Simulation summary

* CsPO₃ (Pnma, orthorhombic): r²SCAN+rVV10 volume 19.0 Å³ per atom
* K₂Co(CO₃)₂ (C2/m, monoclinic): GGA-PBEsol volume 11.8 Å³ per atom
* KBe2(BO3)F2 (R32): r2SCAN meta-GGA volume 11.6 Å³ per atom; vs observed: volume 11.78 Å³/atom (diffraction)
* Fe₃Ge₂ (iron germanide) (R3̄m, rhombohedral): GGA-PBE volume 13.5 Å³ per atom
* EuCuTeF (P4/nmm, tetragonal): r²SCAN+rVV10 volume 19.8 Å³ per atom
* La₈Ni₄Ga₄I₃ (lanthanum nickel gallium iodide) (P6̄m2, hexagonal): r2SCAN meta-GGA volume 29.9 Å³ per atom
* CsIF₈ (I4mm, tetragonal): r2SCAN meta-GGA volume 17.2 Å³ per atom
* Fe₄BeP (iron beryllium phosphide) (P3̄m1, trigonal): r2SCAN meta-GGA volume 10.5 Å³ per atom